crystal	symmetry	system	method	result	experiment
TlTi5O4Te2	No. 123	-	r2SCAN meta-GGA	average volume per atom 17.1 Å^3/atom	-
ZnInAlSnN4	No. 4	-	r2SCAN+rVV10	G-modulus 78 GPa; tensile modulus 202 GPa	-
MnGe	Pnma	-	r2SCAN meta-GGA	highest magnetic moment on any atom 2.27 μ_B; net magnetization 0.81 T	MnGe (B20, P213): saturation moment per atom 0.95 μB (in a saturating field, 5 K, approximate; field-induced technical saturation above about 13 T, helimagnet, magnetization curves); MnGe (P213): ordered moment 1.81 μB (for Mn, in a model of a helix of constant moment, at 1.8 K, by neutron diffraction, on a powder)
MS2-LiB(0001) slab	-	slab: large	r2SCAN meta-GGA	ΔE_H* (r2SCAN) 0.16 eV; energy of adsorption of CH3 (r²SCAN meta-GGA) 0.89 eV; r2SCAN adsorption energy of H relative to that of CH3 -0.73 eV	-
CsRb3V4F12	No. 194	-	HSE06 hybrid DFT	highest magnetic moment on any atom 2.25 μ_B; net magnetization 0.00 T; magnetic energy difference ΔE = E_other − E_FM (lowest-energy other order) -96 meV per magnetic atom	-
Ta3Ru8Sn5	P4/mmm	compare: mixture	DFT-LDA	V_0 (LDA) 15.62 Å^3/atom; formation energy in the local density approximation -0.221 eV per atom	-
Ti2ZnN	No. 63	-	revTPSS	formation enthalpy -1.12 eV per atom	-
Ca2NiAu	No. 59	-	r2SCAN meta-GGA	average volume per atom 23.5 Å^3/atom	-
TaCoNi2(112) slab	No. 139	-	BEEF-vdW, on RPBE's structures	BEEF-vdW hydrogen adsorption energy E_ads -0.56 eV; BEEF-vdW nitrogen adsorption energy E_ads -0.68 eV; BEEF-vdW adsorption energy difference (H minus N) 0.12 eV	-
Li4Ho3ScTe8	No. 166	-	r2SCAN+rVV10	mass per unit volume 6.01 g cm⁻³; signed distance to the hull of all other phases (positive above) 8 meV atom⁻¹	-
Pd5AuGe	No. 123	interstitial B	r2SCAN meta-GGA	net cell magnetic moment change ΔM for one added B atom 0.00 μ_B	-
Ta11Pd20Hg8	No. 59	-	r2SCAN+rVV10	magnetic moment 0.00 μB/atom	-